Q: What does GAM give for Sn incorporated on the Ge sublattice in ordered Ge0.5Si0.5O2 (space group I-4) (1 of 5 replaced) (remark: doubtful: it includes the strain energy of another functional's geometry)?
A: The energy of substitution is 0.94 eV.

Q: What does HISS give for the (110) surface of Nb2MoCo (space group Fm-3m) (8.8 Å film) (remark: doubtful: it includes the strain energy of another functional's geometry)?
A: The surface energy per unit area is 2.75 J/m2.

Task: estimate the r2SCAN+D3(BJ) result for a neutral In vacancy in InAuTe2 (space group Pbcn) (relative to the pure elements, supercell of 32 atoms) (remark: doubtful).
Answer: E_f 2.75 eV

Task: estimate the r²SCAN result for a (100)-oriented PdTa8 surface (space group I4/mmm) (t_film = 19.3 Å).
Answer: computed bandgap 0.00 eV

Task: estimate the PET-OMat-S (machine-learned potential) result for ordered Sn0.2Ge0.4Si0.4 (space group P1).
Answer: atomic volume 24.5 A^3/atom

Task: estimate the HSE06 result for neutral P on the W site in monoclinic tungsten diphosphide (simulation box of 36 atoms) (remark: doubtful: the average over energy may be far from the value at the Fermi level itself, and can even change the other way).
Answer: electronic DOS in a window of about ±0.4 eV centered on the Fermi energy 0.198 states/eV per atom

Q: What does r²SCAN give for Cu incorporated on the Pt sublattice in A15 PtTa3 (1 of 8 replaced)?
A: The a is 5.155 Å, the mean dopant-site bond length (CN = 12) is 2.844 Å and the relative variation of the volume per atom is -0.489 %.

Q: What does r²SCAN give for a (100)-oriented AlGa2NP2 surface (space group I-4m2) (t_film = 7.3 Å)?
A: The surface energy per unit area is 0.88 J/m2.

Q: What does mBEEF give for MnFe2ZnN (space group P4/mmm)?
A: The electronic DOS in a window of about ±0.4 eV centered on the Fermi energy is 0.685 states/eV per atom, the spin polarisation of the electronic states near the Fermi level is -37.43 % and the highest spin magnetic moment among all atomic sites is 3.037 μB.

Q: What does r²SCAN give for Fe2CuMn3Ge6 (space group C2/m)?
A: The atomic volume is 15.0 A^3/atom.

Q: What does MACE-MPA-0 (machine-learned potential) give for Fe6Co (space group R-3)?
A: The bulk modulus is 212 GPa.

Task: estimate the PBEsol result for W5Ta3 (space group Im-3m).
Answer: electronic DOS in a window of about ±0.4 eV centered on the Fermi energy 0.534 states/eV per atom, GH 110.0 GPa, E_VRH 291.7 GPa, elastic modulus C11 445.8 GPa, elastic modulus C12 196.2 GPa and elastic modulus C44 101.1 GPa

In the lab, MgO2 (Pa-3) shows an optical gap of 4.41 eV (nanostructure, UV-Vis absorption).
Task: estimate the HSE06 result for Ca substituting for Mg in MgO2 (space group Pa-3) (1 in 16).
Answer: computed widest gap in the density of states around EF 6.249 eV and computed highest occupied to lowest unoccupied eigenvalue gap 6.249 eV

Q: What does PBEsol give for a neutral Hf vacancy (site 1 of 3) in Ga2Hf5N3 (space group R-3m) (relative to the pure elements, supercell of 40 atoms)?
A: The E_f is 3.13 eV.

Task: estimate the PBEsol+DMFT result for MoNb5 (space group Cmmm).
Answer: computed bandgap 0.00 eV

Q: What does LDA give for Pb incorporated on the Ga sublattice in D03 GaFe3 (1 of 8 replaced) (remark: doubtful)?
A: The net spin magnetization integrated over the cell is 47.34 μB.